Simulation summary

* tetragonal C2HgN2 in I-42d, under 4 GPa: optB86b-vdW calculated bandgap 4.4 eV
* monoclinic Cd6S2SeTe3 in Cm: r2SCAN meta-GGA ΔHf -0.6 eV per atom
* monoclinic La8Hg2Ag in C2/m: DFT (PBEsol) DOS within ~0.4 eV of EF 1.155 states/eV per atom
* CuCd2GaS4 in Pmn21, on the lattice of CuCd2GaSe4: r2SCAN meta-GGA ⟨dNN⟩ 2.433 angstrom, average of the 4 shortest interatomic distances from the S site 2.546 angstrom
* tetragonal Ca2Sr2SiGe in P-4m2: vdW-DF-C09 (remark: doubtful) average electron effective mass 0.78 m0
* MnPd in P4/mmm, +0.75% uniaxial strain along [001]: DFT (PBEsol) unit-cell parameter a 2.774 angstrom, length of lattice vector c 3.648 angstrom, ρ_calc 9.548 g/cc, ⟨dNN⟩ 2.678 angstrom, shortest Mn nearest-neighbour distance 2.678 angstrom, longest Mn–X distance (X = first-shell neighbor) 2.774 angstrom [observed: unstrained MnPd (P4/mmm): a = 2.877, c = 3.585 Å (diffraction)]
* tetragonal BaSrFe2O6 in P4/mmm, sheared by +2.25% between the [001] and [100] axes: OFR2 net magnetization 0.7 μB/atom
* Mo2AuSe4 in Fd-3m: DFT (PBEsol) (remark: not the ground state) net magnetization 0.5 μB/atom
* cubic Ba2HfNbO6 in Fm-3m, ε_biax = +3% in the (111) plane: PET-OMAD-S (machine-learned potential) strain energy per atom 22.12 meV per atom, mean biaxial stress (tension positive) 8.158 GPa
* tetragonal Ir2AgCuAl2 in P4mm: PET-OMat-S (machine-learned potential) lowest zone-centre optic mode frequency (negative when imaginary) 38.33 cm-1
* triclinic C18H10Cl2O2S2 in P-1, under uniaxial strain of +0.75% in the [100] direction: PET-OMAD-S+D3(BJ) (machine-learned potential) strain energy per atom 0.016 meV per atom, uniaxial stress σ (positive in tension) 0.069 GPa
* Ta2MoS4Se2 in P-6m2, -3% biaxial strain in the (0001) plane: HSE06 hybrid DFT calculated bandgap 0.0 eV
* cubic V3Cu in Pm-3m, cell parameters taken from V3Au: DFT (PBEsol) DOS within ~0.2 eV of EF 1.754 states/eV per atom, avg. Fermi velocity vF 2.137 10⁵ m/s
* orthorhombic Hf3Ga3Al2 in Pmmm: HSE06 hybrid DFT bulk modulus B0 111 GPa
* monoclinic TiMnTe4 in C2/m, ε_biax = +1.6% in the (100) plane: HSE06 hybrid DFT calculated bandgap 0.0 eV
* WRu8 in I4/mmm: DFT (PBEsol) volume 14 Å^3/atom
* rhombohedral FeCo3Pd3 in R3m: EAM (force field) (remark: without LO-TO splitting) highest phonon wavenumber at q = 0 (without LO–TO splitting) 267 cm-1
* rhombohedral Pd2NiSn4 in R-3m, under uniaxial strain of +4.5% in the [1-100] direction: HSE06 hybrid DFT calculated bandgap 0.0 eV
* AgSc4AlSe8 in P-42m: DFT (PBEsol) calculated bandgap 1.6 eV
* orthorhombic Ru2AgCu3 in Amm2: r2SCAN meta-GGA ΔHf 0.5 eV per atom
* monoclinic Ag4Pb in C2/m: DFT (PBEsol) (remark: doubtful: the cells may differ in a second way, such as a distortion that only some of them made, so their differences needn't come from the stated change) bulk modulus B0 90 GPa
* tetragonal Mn2RuGaN in P4/mmm: MACE-MPA-0 (machine-learned potential) volume 12 Å^3/atom
* trigonal Sn2VMo2Se10 in P-3m1, cell parameters taken from Sn2VMo2S10: HSE06 hybrid DFT net magnetization 0.1 μB/atom
* rhombohedral In7GaP5Sb3 in R3m, (0001) biaxial strain, ε∥ = +1.5%, ε⊥ = 0: r2SCAN meta-GGA ⟨dNN⟩ 2.591 angstrom, shortest Ga nearest-neighbour distance 2.376 angstrom, longest Ga–X distance (X = first-shell neighbor) 2.676 angstrom
* tetragonal WPdNi2Ge2 in P4mm, sheared by +2.25% between the [110] and [001] axes: HSE06 hybrid DFT calculated bandgap 0.0 eV
* tetragonal ScAuSn5 in P4/mmm: PET-OMAD-S (machine-learned potential) ΔHf -0.2 eV per atom
* trigonal CaBi2O6 in P-31m, ε_biax = -1% in the (10-10) plane: MN15 calculated lowest direct bandgap 4.714 eV
* Ge2SnTe4 in C2/m: r2SCAN meta-GGA unit-cell parameter a 15.96 angstrom, b lattice parameter 4.107 angstrom, length of lattice vector c 7.247 angstrom, ρ_calc 6.044 g/cc, ⟨dNN⟩ 2.907 angstrom, angle β between the conventional lattice vectors a and c 116.4 deg
* orthorhombic SnPbGe2 in Pmc21: sX-LDA calculated bandgap 0.0 eV
* monoclinic CuHg2AlSe4 in Cm, +2% strain along the [001] axis, no transverse cell relaxation: r2SCAN meta-GGA strain energy per atom 1.028 meV per atom, uniaxial stress σ (positive in tension) 0.296 GPa
* hexagonal VGe2 in P6222, ε_biax = -1% in the (0001) plane: r2SCAN meta-GGA volume 14 Å^3/atom
* tetragonal CoAu6Al in P4/mmm: EAM (force field) (remark: not the ground state) volume 16 Å^3/atom